DFT results

According to DFT-PBEsol, CaIrO3-type sodium magnesium trifluoride (relaxed from Cmc2_1) has a bulk modulus B of 65 GPa. As measured, it has a bulk modulus of 54 GPa (powder, high-pressure XRD equation of state extrapolated to zero pressure).
At the DFT (r2SCAN) level, Zn2Ge in Fm-3m shows a bulk modulus B of 74 GPa.
According to DFT-PBEsol, CaMg2Sb2 in P-3m1 (on the lattice of CaMg2Bi2) has a bulk modulus B of 34 GPa.
According to DFT-PBEsol, CoF2 (cobalt difluoride) in P4_2/mnm has a bulk modulus B of 120 GPa. In the lab, it shows a bulk modulus of 104 GPa (at room temperature, by x-ray diffraction under pressure).
According to DFT-PBEsol, MgSnSSe in R3m has a bulk modulus B of 63 GPa.
At the PBE+D3(BJ) level, ordered W0.75Mo0.25Se1.5Te0.5 in Pmm2 shows a bulk modulus B of 55 GPa.
According to PET-OMat-S (machine-learned potential), BaTiAu4Al4 in P4mm has a bulk modulus B of 76 GPa.
At the PET-OMAD-S (machine-learned potential) level, ordered MgS0.5Se0.5 in R3m shows a bulk modulus B of 50 GPa.
At the PET-OMat-S (machine-learned potential) level, ordered PtNiGe0.5Si1.5 in Pm shows a bulk modulus B of 160 GPa.
According to DFT-PBE, In3PAs2 in Imm2 has a bulk modulus B of 52 GPa.
At the DFT-PBE level, ZrNbC2 in P4/mmm shows a bulk modulus B of 260 GPa.
At the Stillinger-Weber (force field) level, Cd5Hg2SeTe6 in Imm2 shows a bulk modulus B of 44 GPa.
According to EDIP (force field), 4H-carborundum in P6_3mc has a bulk modulus B of 226 GPa. In experiments on SiC (P63mc), the bulk modulus is 220 GPa (4H, 300 K, adiabatic, from measured elastic constants).
According to DFT (LDA), Al2PdAu in Fm-3m has a bulk modulus B of 168 GPa.
According to DFT (LDA), lonsdaleite elemental silicon has a bulk modulus B of 97 GPa. In experiments on Si (diamond, Fd-3m), the bulk modulus is 97.7 GPa (0 K).
At the MACE-MPA-0 (machine-learned potential) level, RhCuAl in P3m1 shows a bulk modulus B of 137 GPa.